Ga4CdAs4S (space group R3m, No. 160)
functional: HSE06
calculated bandgap: 1.33 eV

HgMgTeSe (space group R3m, No. 160)
functional: HSE06
calculated bandgap: 1.04 eV

Y5Ge2Sb2 (space group Cmce)
functional: r2SCAN
calculated bandgap: 0.00 eV

theta-Al2O3
functional: HSE06
calculated bandgap: 6.57 eV
experiment: band gap = 7.4 eV (θ)

CaFe2O4-type In2SrO4, start: HSE06
functional: G0W0@HSE06 with spin-orbit coupling
calculated bandgap: 4.34 eV
experiment: band gap = 3.67 eV (orthorhombic, powder, diffuse reflectance)

Ti3GeO8 (space group P2/m, No. 10)
functional: PBE0
calculated bandgap: 4.02 eV

Sc4ZnIn3 (space group Im-3m)
functional: r2SCAN
calculated bandgap: 0.00 eV

MoMgYNaO6 (space group P21, No. 4)
functional: HSE06
calculated bandgap: 4.08 eV

Hf2GaN (space group P63/mmc)
functional: HSE06
calculated bandgap: 0.00 eV

Ga4GeSb2Te (space group I-42m, No. 121)
functional: DD-RSH-CAM with spin-orbit coupling
calculated bandgap: 0.68 eV

Zn3O9S2 (space group P21/m, No. 11)
functional: r2SCAN
calculated bandgap: 4.17 eV

Rh2Er5O12 (space group C2/m, No. 12)
functional: r2SCAN
remark: 4f levels left out
calculated bandgap: 0.00 eV